First-principles data

r2SCAN predicts that the ruthenium niobium oxide RuNbO4 [Cmmm] has a net magnetization of 0.21 μ_B/atom. PET-MAD-S 1.6+D3(BJ) (machine-learned potential) predicts that InBNP [P3m1] has a G_Hill of 56.10 GPa, a polycrystalline Young's modulus (Hill) of 148.4 GPa, a stiffness matrix element C11 of 252.0 GPa, a stiffness matrix element C12 of 74.47 GPa, a stiffness matrix element C13 of 61.24 GPa and a stiffness matrix element C33 of 367.5 GPa. PBEsol predicts that the zirconium aluminum nitride Zr4AlN3 [P63/mmc] (at 5 GPa) has a density of electronic states g(E) within roughly 0.4 eV on either side of the Fermi level of 0.247 states/eV per atom. PBE predicts that BaCaTi2O6 [P4/mmm] has an E_f of -3.09 eV/atom. HSE06@PBE predicts that the calcium zinc phosphide CaZn2P2 [P-3m1] (-0.75% biaxial strain in the (11-20) plane) has a calculated energy gap of 1.44 eV. PBE+U gives SbFe3F12 [Im-3m] a net magnetization of 0.31 μ_B/atom. PET-MAD-S 1.6+D3(BJ) (machine-learned potential) gives ordered MoS1.5Se0.5 [P-6m2] (P-6m2 order with 20% unlike pairs) an energy difference ΔE with respect to the P3m1 ordered configuration of -0.264 meV per atom. PBE predicts that MnNiGeSn [F-43m] has an E_f of 0.30 eV/atom. PBEsol predicts that ordered Sc0.5In0.5N [P4/mmm] (-1% uniaxial strain along [110]) has an electron band mass of 0.12 m0. PBEsol gives ScAl3O6 [P-3m1] (-1% biaxial strain in the (0001) plane) (remark: without LO-TO splitting) a maximum zone-center phonon frequency (no LO-TO splitting) of 761 cm⁻¹. revPBE gives ordered Ta0.5Nb0.5N [C2/m] (-1.5% biaxial strain in the (001) plane) a density of electronic states g(E) within roughly 0.2 eV on either side of the Fermi level of 0.179 states/eV per atom. PET-OMat-S (machine-learned potential) gives the scandium gallium oxide ScGaO3 [R3c] (-3% uniaxial strain along [0001]) an atomic volume of 10.8 Å³ per atom. MS2 gives an atomically thin sheet of nickel(II) oxide (+2.4% uniaxial strain in its plane, at right angles to a shortest lattice vector) a work function of 4.44 eV. r2SCAN predicts that intermetallic Fe3Co4Pt5 [Pmmm] has a net magnetization of 1.59 μ_B/atom. PBE predicts that the cobalt nickel silicide CoNiSi4 [C2/m] (+3% uniaxial strain along [001], other dimensions held) has an average nearest-neighbor distance ⟨d_NN⟩ of 2.340 Å, a shortest Si–neighbor distance in the first coordination shell of 2.335 Å and a longest center-to-vertex distance in the Si coordination polyhedron of 2.811 Å. CHGNet 0.3.0 (machine-learned potential) gives the manganese titanium tin oxide MnTi2SnO6 [R3] (+1% biaxial strain in the (0001) plane) a ΔE vs. the undeformed cell of 1.814 meV per atom and an average in-plane stress (tensile positive) of 2.299 GPa. PBE gives the hafnium titanium zirconium oxide HfTiZr2O8 [I-42m] a total (electronic + ionic) dielectric constant of 38.7. PBEsol gives GeTiO3 [Pm-3m] a lowest Γ-point phonon frequency excluding acoustic modes (imaginary reported as negative) of -239.6 cm⁻¹, an average high-frequency dielectric constant of 9.741, a zero-frequency electronic refractive index (directional average) of 3.121 and a n_e − n_o of 0.000. PBEsol predicts that ordered Hf0.25Ti0.75O2 [C2/m] (+3.6% biaxial strain in the (001) plane) has an atomic volume of 11.1 Å³ per atom. HSE06 predicts that ordered GeS1.75Se0.25 [P3m1] (remark: doubtful: the step to a band edge, which was taken from another method's bands, may not hold here) has a calculated lowest direct band-gap energy E_dir of 1.212 eV. PBEsol gives Ti2TaNbSi8 [Cm] (+0.5% uniaxial strain along [001]) a density of electronic states g(E) within roughly 0.4 eV on either side of the Fermi level of 0.406 states/eV per atom, a ΔE vs. the undeformed cell of 0.158 meV per atom and a uniaxial stress σ (positive in tension) of 0.826 GPa. PBEsol gives HgCs2GeBr6 [P4/mmm] (-3% biaxial strain in the (001) plane) an a of 5.320 Å, a c of 22.73 Å, a mass per unit volume of 5.258 g/cc, an average nearest-neighbor distance ⟨d_NN⟩ of 2.895 Å, a shortest Hg–neighbor distance in the first coordination shell of 2.668 Å and a longest center-to-vertex distance in the Hg coordination polyhedron of 3.097 Å. PBE gives ordered Ga0.5Al0.5P [P3m1] a Θ_D (elastic) of 470.3 K. PBE predicts that hexagonal close-packed magnesium has a lowest Γ-point phonon frequency excluding acoustic modes (imaginary reported as negative) of 163.7 cm⁻¹. PW91 gives the cobalt nickel silicide Co3NiSi8 [R-3m] (at 10 GPa) an atomic volume of 12.3 Å³ per atom. PBE+D3(BJ) gives MoSTe [R3m] (+2.4% biaxial strain in the (0001) plane, other dimensions held) (remark: without LO-TO splitting) a maximum zone-center phonon frequency (no LO-TO splitting) of 398 cm⁻¹. HSEsol gives an atomically thin sheet of ordered Zr0.5Ti0.5Se2 (+1% biaxial strain in its plane) a calculated energy gap of 0.34 eV. LDA gives Al2AsN [P-4m2] a density of electronic states g(E) within roughly 0.2 eV on either side of the Fermi level of 0.189 states/eV per atom and an average Fermi velocity of 4.413 10⁵ m/s. optB88-vdW predicts that ordered SnS0.5Se1.5 [P-3m1] has an atomic volume of 25.5 Å³ per atom. r2SCAN gives Ba3SrMo4O16 [P1] (+1.5% biaxial strain in the (010) plane) (remark: doubtful) an electron band mass of 2.48 m0. vdW-DF-cx predicts that Pb3C2Ge [Cm] has a calculated energy gap of 0.00 eV. PBE predicts that zinc-blende GaSb [F-43m] (-0.75% biaxial strain in the (110) plane) (remark: without LO-TO splitting) has a maximum zone-center phonon frequency (no LO-TO splitting) of 213 cm⁻¹. As measured, unstrained GaSb (zinc blende, F-43m) has a highest zone-centre phonon of 225.6 cm⁻¹ (Raman scattering).